DFT results

| Formula | Space group | Functional | Remark | Result | experiment |
|---|---|---|---|---|---|
| orthorhombic CaBr2 | - | revTPSS | - | a 6.646 angstrom; unit cell dimension b 6.926 angstrom; c-axis length 4.370 angstrom | a = 6.584, b = 6.871, c = 4.342 Å (diffraction, on the paper's own axes) |
| AlNb2C MAX phase | - | vdW-DF2 | without LO-TO splitting | top zone-centre optical mode 573 1/cm | - |
| huebnerite WMnO4 | - | B3LYP | the highest polar mode's | TO phonon frequency at Γ 852 1/cm | - |
| rock-salt NaF | Fm-3m, #225 | LAK | - | cell volume per atom 11.7 A^3/atom | volume = 12.44 Å³/atom (303 K, diffraction) |
| bcc Cr | - | RPBE | in its own antiferromagnetic order | net magnetization 0.00 μB/atom | - |
| AlSb | - | B3LYP | - | total (electronic + ionic) dielectric constant 11.5 | static permittivity = 12.04 |
| K2Mn(SO4)2·2H2O | P-1 | revPBE+D3 | D3 may have made this false; in its own antiferromagnetic order | net magnetization 0.00 μB/atom | - |
| Rh3Hf | Pm-3m, #221 | PBE+D3 | - | formation energy from the elements -0.74 eV per atom | - |